With r2SCAN+rVV10, we obtain for tetragonal Br4SnSr [P4/nmm, no. 129] (at 1 GPa) a hole effective mass (harmonic mean over directions) of 0.940 m_0.
Calculations on hexagonal CN3Nb2Ta2 [P-6m2, no. 187] (+1.6% biaxial strain in the (0001) plane) with PBE (remark: doubtful) yield a DOS within ~0.2 eV of EF of 0.396 states/eV per atom and a strain-induced change in total energy of 6.969 meV atom⁻¹.
With PBEsol, we obtain for monoclinic GeO6Si2 [C2, no. 5] (-4.5% biaxial strain in the (001) plane, other dimensions held) an avg. NN distance rNN of 1.636 Å, a minimum first-shell coordination distance d_min of Si of 1.620 Å and a longest Si–neighbour distance in the first coordination sphere of 1.630 Å.
In the lab, CdSe (P63mc) shows a volume of 28.05 Å³/atom (diffraction). With PBEsol, we obtain for wurtzite CdSe [P63mc] a mean atomic volume of 28 Å3/atom.
With r²SCAN, we obtain for tetragonal ordered Mg0.5Zn0.5O [P-4m2, no. 115] a hole effective mass (harmonic mean over directions) of 0.917 m_0.
Calculations on tetragonal CoIr [P4mm, no. 99] with PBE yield a net magnetization of 0.8 μB/atom.
When Sn (α (gray tin), Fd-3m) is measured, the band gap is 0.0 eV (zero-gap). With PBE, we obtain for cubic elemental tin [Pm-3m, no. 221] (started as R-3m) a computed band gap of 0.0 eV.
Calculations on Na3NbO8 [I-42m] with PBE yield an effective mass of electrons of 2.41 m_0.
Calculations on tetragonal HfO6SnSr2 [I4/m, no. 87] (-3% biaxial strain in the (001) plane) with PBE yield a computed band gap of 4.6 eV.
Calculations on hexagonal AuHgNi6 [P-6m2, no. 187] (+2.25% biaxial strain in the (11-20) plane, other dimensions held) with PBEsol yield a net magnetization of 0.3 μB/atom.
As measured, Ga2Se3 (Cc) has a band gap of 1.98 eV (β, 300 K, electrical). With PBE, we obtain for monoclinic digallium triselenide a computed band gap of 0.8 eV.
In the lab, NaH2AlCO5 (Imma) shows a = 5.585, b = 6.759, c = 10.425 Å (diffraction, on the paper's own axes). In the lab, unstrained NaH2AlCO5 (Imma) shows a density of 2.4 g/cm³ (printed as relative density). With PBEsol, we obtain for NaH2AlCO5 [Imma] (-1% uniaxial strain along [001]) a unit-cell parameter a of 5.597 Å, a unit-cell parameter b of 6.789 Å, a c of 10.17 Å, a density of 2.476 g/cc, an avg. NN distance rNN of 1.339 Å and a minimum first-shell coordination distance d_min of Na of 2.336 Å.